DFT results

## Ti<sub>2</sub>CdPb in No. 47, ε<sub>biax</sub> = -0.75% in the (001) plane
DFT (PBEsol) results
calculated band gap: 0.0 eV

## HfZr<sub>2</sub>O<sub>6</sub> in No. 5
PW91 results
calculated smallest direct gap: 4.702 eV

## Mo4SSe6Te in Pm
DFT (LDA) results
volume: 20 Å³/atom

## ordered Sn<sub>0.25</sub>Si<sub>0.75</sub> in No. 156
DFT (LDA) results
volume: 23 Å³/atom

## ordered LiCa<sub>2</sub>Hg<sub>0.5</sub>Cd<sub>0.5</sub> in No. 166
DFT (PBE) results
lowest optical phonon at the zone centre (negative if imaginary): 50.00 cm⁻¹

## CaWO<sub>3</sub> in No. 221, under an applied pressure of 2 GPa
DFT (r2SCAN) results
lattice constant a: 3.938 Å
density: 7.395 g/cm³
mean distance to the nearest neighbour: 2.132 Å
shortest distance from O to its first shell of neighbours: 1.969 Å
longest distance from O to its first shell of neighbours: 1.969 Å
change in volume: -0.906 %

## VMo<sub>4</sub> in No. 69, -4.5% axial strain along [100] at fixed cross-section
vdW-DF-cx results
density of states within about 0.2 eV of the Fermi level: 0.575 states/eV per atom

## rutile TiO<sub>2</sub>
DFT (PBE) results
volume: 11 Å³/atom
experiment: volume = 10.41 Å³/atom (diffraction)

## jadeite (NaAlSi2O6) in C2/c, -1.5% biaxial strain in the (001) plane
DFT (r2SCAN) results
remark: doubtful
hole mass (harmonic mean over directions): 2.835 m_e

## ordered ZnSn<sub>0.5</sub>Ge<sub>0.5</sub>N<sub>2</sub> in No. 7, under an applied pressure of 7.5 GPa
HSE06@PBE results
calculated smallest direct gap: 2.213 eV

## ordered Zr<sub>0.5</sub>Hf<sub>0.5</sub>O<sub>2</sub> in No. 88
DFT (PBEsol) results
density: 8.438 g/cm³
mean distance to the nearest neighbour: 2.060 Å
lattice constant a: 5.048 Å
lattice constant c: 10.31 Å
mean distance from the Hf site to its 4 nearest neighbours: 2.056 Å

## wurtzite CdS in P63mc
DFT (PBEsol) results
calculated smallest direct gap: 1.085 eV
experiment: band gap = 2.42 eV

## ordered In<sub>0.5</sub>Al<sub>0.5</sub>As<sub>0.5</sub>Sb<sub>0.5</sub> in No. 156
DFT (PBE) results
formation energy: -0.2 eV/atom

## Ru<sub>3</sub>Sb<sub>4</sub> in No. 12, +1.5% strain applied along the [010] axis
DFT (PBEsol) results
longest distance from Sb to its first shell of neighbours: 2.808 Å
mean transverse strain: -0.625 %

## ordered W<sub>0.75</sub>Mo<sub>0.25</sub>S<sub>1.5</sub>Te<sub>0.5</sub> in No. 6, ε<sub>biax</sub> = +1.5% in the (001) plane
r²SCAN+D3(BJ) results
hole mass (harmonic mean over directions): 0.765 m_e
energy relative to the unstrained cell: 6.533 meV/atom
mean in-plane stress, positive in tension: 3.518 GPa

## YAl5N6 in P-3m1, on the lattice of YGa5N6
PBE0@PBE results
calculated smallest direct gap: 3.482 eV

## VTiGe2 in P-6m2
DFT (PBEsol) results
formation energy: -0.3 eV/atom

## Ga4Al2P5As in Cm, +1% biaxial strain in the (001) plane
PET-MAD-S 1.6 (machine-learned potential) results
volume: 21 Å³/atom

## LuAlO<sub>3</sub> in No. 160, ε<sub>biax</sub> = -2% in the (0001) plane
DFT (r2SCAN) results
calculated smallest direct gap: 4.432 eV

## CoNi2Cu in I-4m2
PET-OMat-S (machine-learned potential) results
remark: without LO-TO splitting
highest zone-center phonon: 278 cm-1

## IrOS in No. 156
vdW-DF results
formation energy: -0.5 eV/atom

## FeAlF<sub>5</sub> in No. 71, +0.75% strain applied along the [010] axis
PET-OMat-S (machine-learned potential) results
energy relative to the unstrained cell: 0.252 meV/atom
uniaxial stress, positive in tension: 0.902 GPa

## L12 Pd3Fe in Pm-3m
DFT (PBE) results
elastic constant C12: 141.0 GPa
elastic constant C44: 92.07 GPa
largest spin moment on one atom: 3.350 μB
Poisson's ratio (Hill average): 0.324
longitudinal speed of sound in a polycrystal: 4.945 km/s
transverse speed of sound in a polycrystal: 2.521 km/s
experiment: C44 = 90 GPa (L12 ordered (Cu3Au type), 80 K), ordered moment = 2.7 μB (Cu3Au type, for Fe)

## ordered Cd<sub>0.5</sub>Hg<sub>0.5</sub>Se in No. 115
DFT (PBEsol) results
elastic constant C44: 21.85 GPa
Poisson's ratio (Hill average): 0.371
longitudinal speed of sound in a polycrystal: 3.229 km/s
transverse speed of sound in a polycrystal: 1.462 km/s
elastic Debye temperature: 160.6 K

## Ta<sub>2</sub>Nb<sub>3</sub>VN<sub>6</sub> in No. 156, ordering with P3m1 symmetry, 0% of pairs unlike
r²SCAN+rVV10 results
remark: doubtful: it includes the strain energy of another functional's geometry
formation energy: -1.4 eV/atom

## PdSi in P213
WC results
calculated band gap: 0.0 eV
experiment: PdSi (B31, Pnma): band gap = 0 eV (a metal, no gap)

## Ba2SnTiO6 in P4/mmm
DFT (r2SCAN) results
calculated smallest direct gap: 3.249 eV

## ordered PbZr<sub>0.5</sub>Ti<sub>0.5</sub>O<sub>3</sub> in No. 123
DFT (LDA) results
calculated band gap: 1.5 eV

## CoNi<sub>2</sub>Si<sub>6</sub> in No. 164
SevenNet-0 (machine-learned potential) results
formation energy: -0.4 eV/atom

## TiSn<sub>3</sub>S<sub>7</sub>Se in No. 156, -4.5% axial strain along [11-20] at fixed cross-section
rev-vdW-DF2 results
uniaxial stress, positive in tension: -6.182 GPa

## YSc<sub>2</sub>InN<sub>4</sub> in No. 119
PET-MAD-S 1.6 (machine-learned potential) results
formation energy: -1.6 eV/atom

## InGa<sub>2</sub>BN<sub>4</sub> in No. 8, under an applied pressure of 20 GPa
PBE+D3(BJ) results
electron effective mass: 0.26 m_e